First-principles data

SrLaRu2Ge2 (P4mm), +4.5% shear strain between [100] and [001]
functional: DFT (PBEsol)
near-Fermi-level density of states (DOS, window half-width ≈ 0.2 eV): 0.751 states/eV per atom
strain energy: 3.375 meV per atom
shear stress τ: 1.068 GPa

Mn4Ni5 (I4/mmm)
functional: PET-OMat-S (machine-learned potential)
remark: not the ground state
shear modulus (VRH average): 80.38 GPa
Young's modulus (Voigt–Reuss–Hill average): 197.8 GPa
elastic tensor component C11: 248.0 GPa
elastic tensor component C12: 24.86 GPa
elastic tensor component C13: 95.16 GPa
elastic tensor component C33: 175.0 GPa

Ta2Mo2CN3 (P3m1)
functional: r2SCAN meta-GGA
cell length a: 2.910 Å
c lattice constant: 11.53 Å
D_calc: 11.93 g/cm³
avg. NN distance rNN: 2.196 Å
shortest C–X distance (X in the first shell): 2.175 Å
longest C bond length in the first coordination shell: 2.237 Å

MgPb2ZnS4 (I-4), under 4 GPa pressure
functional: r2SCAN meta-GGA
calculated smallest valence-to-conduction band gap at the same k-point: 1.851 eV

TaRh (P4/nmm)
functional: PET-OMat-S (machine-learned potential)
cell volume per atom: 16.3 A^3/atom

sodium hydrogen selenide (P21/m), [001]–[010] shear strain: +1.5%
functional: HSE06 hybrid DFT
electron band mass: 0.28 m₀

TaMo2O8 (C2/m)
functional: v2-sregTM
near-Fermi-level density of states (DOS, window half-width ≈ 0.4 eV): 0.238 states/eV per atom

Y2CBrCl (Cm), ordered, space group Cm
functional: HSE06+D3
relative energy vs. P1 ordering: -0.018 meV per atom

decane (P-1), under 0.5 GPa pressure
functional: BEEF-vdW
electron band mass: 2.81 m₀

C14H14Cl2HgN2O (P-1)
functional: r²SCAN+D3(BJ)
cell volume per atom: 10.9 A^3/atom
measured: volume 11.55 Å³/atom (293 K, diffraction)

CB4Cl6O (R3m), under 1 GPa pressure
functional: MS-B86bl
remark: doubtful
electron band mass: 2.28 m₀

BaRh2Sn (P63/mmc)
functional: MACE-MPA-0 (machine-learned potential)
structural energy difference relative to the R-3m form: 5.06 meV per atom

BaSrLi2S2F2 (P4mm)
functional: r2SCAN meta-GGA
electron band mass: 0.59 m₀

KPdF6 (R-3m), -3.6% [1-100] uniaxial strain
functional: MACE-MPA-0 (machine-learned potential)
strain energy: 0.535 meV per atom
uniaxial stress σ (positive in tension): -0.356 GPa

LaNi2Ge (Cmcm), (001) biaxial strain, ε = -1.6%
functional: r2SCAN meta-GGA
cell volume per atom: 17.6 A^3/atom

PbO2 (Fm-3m), at 4.5 GPa
functional: r2SCAN meta-GGA
near-Fermi-level density of states (DOS, window half-width ≈ 0.2 eV): 0.228 states/eV per atom
average Fermi velocity: 2.170 10⁵ m/s

Sc2TeN (P4/mmm)
functional: PET-OMAD-S (machine-learned potential)
lowest optical phonon frequency at Γ (imaginary shown as negative): -251.4 cm^-1

NiIn4Ag (P4/mmm), (001) biaxial strain, ε = +0.5%
functional: MACE-MPA-0 (machine-learned potential)
cell volume per atom: 21.4 A^3/atom

Rb2KCu3Sb2 (R-3m)
functional: HSE06 hybrid DFT
calculated Eg: 1.88 eV

Sn3Ge4S3Se4 (R3m)
functional: DFT (PBEsol)
cell volume per atom: 22.5 A^3/atom

NaHg (Cmcm)
functional: rSCAN
remark: doubtful: it includes the strain energy of another functional's geometry
ΔEf: -0.27 eV atom⁻¹
measured: formation enthalpy -47.3 kJ/mol (powder, 291 K, calorimetry)

Co3RuNi4Si4 (Pm)
functional: HSE06 hybrid DFT
spin polarization near EF: 0.15 %
largest local magnetic moment (spin contribution): 1.655 Bohr magnetons

Sn2LaTaO6 (R-3)
functional: r2SCAN meta-GGA
B0: 72 GPa

HfTi2Cu4Si4 (Imm2), (010) biaxial strain, ε = +0.5%
functional: r2SCAN meta-GGA
cell length a: 3.851 Å
lattice constant b: 6.254 Å
c lattice constant: 12.76 Å
D_calc: 6.924 g/cm³
avg. NN distance rNN: 2.423 Å
shortest Cu–X distance (X in the first shell): 2.274 Å

Sn4GeTe5 (I4), +2% biaxial strain in the (001) plane
functional: WC
calculated smallest valence-to-conduction band gap at the same k-point: 0.670 eV

CeBiTe (P4/nmm), (100) biaxial strain, ε = -1.5%
functional: DFT (PBEsol)
cell volume per atom: 29.2 A^3/atom

Mo3VS8 (P-6m2), -0.75% biaxial strain in the (0001) plane
functional: rev-vdW-DF2
(0001) out-of-plane strain: 0.327 %

Ag2InSn (P21/m)
functional: HSE06 hybrid DFT
remark: doubtful: it relaxed to a cell whose proportions differ from the given one's by over 8%
near-Fermi-level density of states (DOS, window half-width ≈ 0.4 eV): 0.295 states/eV per atom

ZrRuSi (P-62m), [1-100]–[0001] shear strain: +2.4%
functional: DFT (PBEsol)
calculated Eg: 0.00 eV
measured: unstrained ZrRuSi (Fe2P type, P-62m): band gap 0 eV (a metal, no gap)

Cd3Y4Fe2 (P2/m), spins alternating (010) planes
functional: DFT (PBEsol)
D_calc: 6.744 g/cm³
avg. NN distance rNN: 2.689 Å

CuAuSn6 (R-3)
functional: r2SCAN meta-GGA
ΔEf: 0.09 eV atom⁻¹

Co2FeSi (Pm-3m)
functional: BEEF-vdW
near-Fermi-level density of states (DOS, window half-width ≈ 0.4 eV): 0.764 states/eV per atom
spin polarization near EF: -50.37 %
largest local magnetic moment (spin contribution): 2.848 Bohr magnetons
relative energy vs. Fm-3m ordering: 52.17 meV per atom
measured: Co2FeSi (L2_1 full Heusler, Fm-3m): ordered moment 2.6 μB (for Fe, 300 K, XMCD at L2)